[GGA-PBE] Na3Ag2F5 [Immm], uniaxial ε_[001] = +2%, ε⊥ = 0: computed band gap = 0.99 eV
[HSE06@PBE] ordered MgBr1.5I0.5 [P3m1]: computed band gap = 3.97 eV
[r²SCAN] D022 TaPd3 [I4/mmm]: computed band gap = 0.00 eV
[GGA-PBEsol] ilmenite-type zinc metasilicate [R-3]: computed band gap = 3.53 eV
[GGA-PBE] ZrNi [R-3m], pressure: 7.5 GPa: computed band gap = 0.00 eV; vs measured: ZrNi (CrB type, Cmcm) at ambient pressure: band gap = 0 eV (a metal, no gap)
[RPBE] Sr2IrVO6 [I4/m], (110) biaxial strain, ε = +1%: computed band gap = 0.25 eV
[GW (G0W0 from PBE)] Mg3CTe [Pm-3m], (001) biaxial strain, ε = -1.2%: computed band gap = 1.05 eV
[GGA-PBEsol] YScN2 [P-4m2]: computed band gap = 1.73 eV
[GGA-PBEsol] ordered Ta0.5Nb0.5SbO5 [Pm], (001) biaxial strain, ε = -2.4%: computed band gap = 1.25 eV
[HSE06@PBE] NaNbO3 [R3c]: computed band gap = 4.70 eV; vs measured: NaNbO3 (Pbcm): band gap = 3.4 eV (photoconductivity)
[HSE06@PBE] defect chalcopyrite cadmium gallium telluride, uniaxial [001] strain of -1.5%: computed band gap = 1.69 eV
[GGA-PBE] ordered Sc0.25In0.25Al0.5N [I-4], uniaxial [001] strain of -1.2%: computed band gap = 2.67 eV
[r²SCAN] lithium aluminum oxide [P6_3/mmc]: computed band gap = 4.45 eV
[GGA-PBEsol] Hg2Ge2N3Cl3 [R3]: computed band gap = 0.30 eV
[PBE+D3(BJ)] AlBAs2, ultrathin sheet: computed band gap = 1.41 eV
[PBE0] ordered Cd0.5Zn0.5Se [P3m1], lattice fixed to that of CdZnS2: computed band gap = 2.82 eV; vs measured: unstrained Cd0.5Zn0.5Se (alloy, F-43m): band gap = 2.1 eV (experimental value quoted from Adachi's 2009 compilation)